Simulation summary

With r2SCAN, we obtain for cubic Rh [Fm3̄m] an atomic volume of 13.7 Å3/atom. Experimentally, Rh (Fm-3m) has a volume of 13.75 Å³/atom (diffraction). Calculations on ferruccite (NaBF₄) [Cmcm] with PBE yield an atomic volume of 12.9 Å3/atom. Experiment gives it a volume of 12.11 Å³/atom (diffraction). With PBE, we obtain for body-centered tetragonal ZnO an atomic volume of 13.0 Å3/atom. In the lab, ZnO (P63mc) shows a volume of 11.90 Å³/atom (293 K, diffraction). Calculations on InGaAlAs3 [P3m1] with MACE-MPA-0+D3(BJ) (machine-learned potential) yield an atomic volume of 24.6 Å3/atom. Calculations on D03-ordered Fe₃Cr with MEAM (force field) yield an atomic volume of 11.8 Å3/atom. With BLYP, we obtain for tetragonal Ti₂SrBaO₆ [P4/mmm] an atomic volume of 13.0 Å3/atom. Calculations on monoclinic MoW₂Ge₂Si₄ [C2/m] with PBEsol yield an atomic volume of 13.9 Å3/atom. With PET-OMAD-S (machine-learned potential), we obtain for MoAlB MAB phase [Cmcm] an atomic volume of 11.5 Å3/atom. As measured, it has a volume of 11.61 Å³/atom (diffraction). Calculations on monoclinic NbTaP₂ [Pc] with PBEsol yield an atomic volume of 15.5 Å3/atom. With PBEsol, we obtain for orthorhombic BiAg₂NaTe₄ [Fmm2] an atomic volume of 35.0 Å3/atom. Calculations on monoclinic MoNbS₄ [Cm] with PBE+D3(BJ) yield an atomic volume of 17.7 Å3/atom. Calculations on orthorhombic Ti₄CSe [F222] with LDA yield an atomic volume of 15.8 Å3/atom. Calculations on cubic GaP with PBEsol yield an atomic volume of 20.6 Å3/atom. When GaP (F-43m) is measured, the volume is 20.24 Å³/atom (diffraction). Calculations on cubic MnSe [Fm3̄m] with PBEsol (remark: not the ground state) yield an atomic volume of 18.0 Å3/atom. As measured, MnSe (Fm-3m) has a volume of 20.66 Å³/atom (diffraction). Calculations on monoclinic Al₂InSc₂N₅ [C2/m] with PET-OMAD-S (machine-learned potential) yield an atomic volume of 10.3 Å3/atom. Calculations on orthorhombic ZrPbS₃ [Pnma] with LDA yield an atomic volume of 22.2 Å3/atom. Measurements on it find a volume of 23.63 Å³/atom (diffraction).